MoO3 (molybdenum oxide) [R3c, rhombohedral] / r2SCAN+rVV10 / modulus of elasticity in shear 31 GPa / E-modulus 75 GPa
CuPS [Pnma, orthorhombic] / r2SCAN+rVV10 / calculated energy band gap 0.00 eV
TbInF4 (terbium indium fluoride) [P3m1, trigonal] / HSE06 hybrid DFT (remark: 4f levels left out) / calculated minimum direct band gap 3.77 eV
AlCaH24Ir2ReY4 [P3m1, trigonal], (0001) surface plane / r2SCAN meta-GGA (remark: may be polar) / E_surf 0.85 J m-2
BBiO3 [Cc, monoclinic] / HSE06 with spin-orbit coupling / relative weight of the Rashba component in the HSE06 valence-band-edge spin texture 100 %
CrAlP [I4mm] / HSE06 hybrid DFT / valence-band Nv*K* at the HSE06 level 3.5 / mh* in the lightest direction (HSE06) 0.46 m₀ / largest principal hole effective mass (HSE06) 32.98 m₀ / minimum same-k energy spacing between the topmost valence band and the next near the valence band maximum in HSE06 1.11 eV / assured Nv*K* for holes (HSE06) 2.6 / assured hole density-of-states effective mass (HSE06) 1.24 m₀
MgZnSe2 (magnesium zinc selenide) [R3m, rhombohedral] / r2SCAN+rVV10 / bulk modulus B0 58 GPa
CsIBr2 [P63/mmc] / HSE06+D3 / calculated minimum direct band gap 3.01 eV / calculated band gap in the presence of spin-orbit coupling 2.55 eV / density 4.51 g/cm³ / E_hull (compound itself excluded from the hull) 97 meV/atom [experimental value: CsIBr2 (Pnma): density 4.25 g/cm³]
InGaTe5 (indium gallium telluride) [I-4, tetragonal], (100) surface plane / r2SCAN meta-GGA / valence band maximum below the vacuum level 5.69 eV
BiIrSe3 [Pnma] / HSE06 hybrid DFT / calculated energy band gap 0.95 eV
O4SiZr [I41/amd, tetragonal] / r2SCAN, at 300 K with vibrations / mean atomic volume at T = 300 K (r²SCAN, lattice vibrations included) 11.02 Å3/atom [experimental value: volume 10.97 Å³/atom (diffraction)]
Mn-Fe-Co compound Mn2Fe3Co4 [I4/mmm, tetragonal] / DFT (PBEsol) / electrical resistivity due to phonon scattering at 300 K along the least resistive direction 15.22 μΩ-cm / magnitude of the average transport spin polarization (electron–phonon scattering only) 0.00 % / max. current spin polarization P_max over all directions (e–ph scattering only) 0.00 %